Computed values

Ti4GaSi in I422 by MACE-MPA-0 (machine-learned potential) (remark: without LO-TO splitting) -> highest Γ-point phonon frequency 287 cm⁻¹
H2Hg2O3 in P-3m1 by rVV10 (remark: without LO-TO splitting) -> highest Γ-point phonon frequency 3563 cm⁻¹
TaNi2Ga in Fm-3m, on the lattice of HfNi2Ga by LDA (remark: without LO-TO splitting) -> highest Γ-point phonon frequency 180 cm⁻¹
delta-gallium selenide in P6_3mc, +2% strain along the [1-100] axis, no transverse cell relaxation by r2SCAN+D3(BJ) (remark: without LO-TO splitting) -> highest Γ-point phonon frequency 306 cm⁻¹; vs expt.: unstrained GaSe (hexagonal layered, epsilon or beta polytype, P-6m2): highest zone-centre phonon 308.5 cm⁻¹ (single crystal, Raman scattering)
ZrTiTe4 in P2/m, shear strain of +5.4% between the [010] and [100] directions by HSE06+D3(BJ) (remark: without LO-TO splitting) -> highest Γ-point phonon frequency 284 cm⁻¹
MgCuZnCdSe4 in I-4 by PBEsol (remark: without LO-TO splitting) -> highest Γ-point phonon frequency 275 cm⁻¹
In3AlBi4 in Pm by PBEsol (remark: without LO-TO splitting) -> highest Γ-point phonon frequency 264 cm⁻¹
D022 NbPd3, -0.5% biaxial strain parallel to (110) by PBEsol (remark: without LO-TO splitting) -> highest Γ-point phonon frequency 218 cm⁻¹